Simulation summary

[DFT (PBEsol)] GaAlAs2 (P3m1), +2% biaxial strain in the (0001) plane: ε_⊥ (normal to the (0001) plane) = -0.875 %
[DFT (PBE)] HfMoN2 (P-6m2): mean density of states in a window of roughly ±0.2 eV centred on E_F = 0.637 states/eV per atom
[MACE-MPA-0 (machine-learned potential)] SrMnSn2 (I4/mmm) (remark: not the ground state): shear modulus (VRH average) = 15.13 GPa, VRH Young's modulus = 39.49 GPa, elastic tensor component C11 = 58.77 GPa, elastic tensor component C12 = 20.84 GPa, elastic tensor component C13 = 28.02 GPa, elastic tensor component C33 = 37.65 GPa
[DFT-LDA] BiNiO3 (R3c), +1% biaxial strain in the (0001) plane: theoretical electronic band gap = 0.0 eV; vs experimental value: unstrained BiNiO3 (triclinic distorted perovskite, P-1): band gap = 1.1 eV (powder, soft X-ray emission and absorption)
[DFT (PBE)] BaCoSO (Cmcm): distance from Ba to its farthest first-shell neighbor = 3.306 Å
[SevenNet-0 (machine-learned potential)] monoclinic PtNi3Ge2Si2 (Pm, No. 6): formation energy per atom = -0.5 eV per atom
[MACE-MPA-0 (machine-learned potential)] CuIn5O8 (F-43m): formation energy per atom = -1.5 eV per atom
[DFT (PBE)] orthorhombic Cr3SiP (Pnma, No. 62): formation energy per atom = -0.3 eV per atom